## Rb3SbF6 in R3, #146
HISS results
theoretical widest DOS gap near the Fermi level EF: 6.481 eV
theoretical energy gap between occupied and unoccupied states: 6.481 eV

## AuCuIn2Te4 in I-4, #82
HSE06 results
theoretical widest DOS gap near the Fermi level EF: 0.621 eV
theoretical energy gap between occupied and unoccupied states: 0.621 eV

## Mg4HfSnO8 in F-43m, #216, neutral point defect Li_{i}, 28-atom host supercell
HSE06 results
theoretical widest DOS gap near the Fermi level EF: 3.488 eV
theoretical energy gap between occupied and unoccupied states: 0.000 eV

## tetragonal Cu2CdGeSe4, point defect As_{Ge}, on 1 of 5 sublattice sites
r²SCAN+rVV10 results
theoretical widest DOS gap near the Fermi level EF: 0.207 eV
theoretical energy gap between occupied and unoccupied states: 0.000 eV
experimental value: undoped Cu2CdGeSe4 (I-42m): band gap 1.14 eV (powder, external quantum efficiency edge)

## monoclinic GaTe in C2/m, #12
r²SCAN+D3(BJ) results
theoretical widest DOS gap near the Fermi level EF: 1.386 eV
theoretical energy gap between occupied and unoccupied states: 1.386 eV
experimental value: band gap 1.66 eV (layered, 300 K)

## InSnVBr6 in P312, #149, point defect S_{Br}, on 1 of 18 sublattice sites
r2SCAN results
theoretical widest DOS gap near the Fermi level EF: 0.770 eV
theoretical energy gap between occupied and unoccupied states: 0.334 eV

## delafossite ScCuO2 in R-3m, #166
GW (G0W0@r²SCAN) results
theoretical widest DOS gap near the Fermi level EF: 3.411 eV
theoretical energy gap between occupied and unoccupied states: 3.411 eV
experimental value: optical gap 3.88 eV (3-layer polytype, powder, UV-vis absorption spectra)

## Mg4Zn3O7 in R3m, N substituting for O (site 5 of 7), 14.3% N
r2SCAN results
theoretical widest DOS gap near the Fermi level EF: 0.969 eV
theoretical energy gap between occupied and unoccupied states: 0.000 eV

## NaHf2VF11 in C2/m, #12
HSE06 results
theoretical widest DOS gap near the Fermi level EF: 5.255 eV
theoretical energy gap between occupied and unoccupied states: 4.050 eV
maximum site-projected spin moment: 2.463 μ_B

## Tl3TaS4 in I-43m, #217, point defect Mo_{Ta}, on 1 of 4 sublattice sites
HSE06 results
theoretical widest DOS gap near the Fermi level EF: 1.881 eV
theoretical energy gap between occupied and unoccupied states: 0.607 eV
total magnetic moment per cell: 1 μ_B
maximum site-projected spin moment: 0.773 μ_B
experimental value: undoped Tl3TaS4 (I-43m): band gap 2.6 eV

## In3Ga2AlSb6 in P-4m2, #115, point defect Sn_{Ga}, on 1 of 4 sublattice sites
HSE06 results
theoretical widest DOS gap near the Fermi level EF: 0.221 eV
theoretical energy gap between occupied and unoccupied states: 0.000 eV

## Pb5HgTe6 in C2/m
HSE06 results
remark: doubtful
theoretical widest DOS gap near the Fermi level EF: 0.226 eV
theoretical energy gap between occupied and unoccupied states: 0.226 eV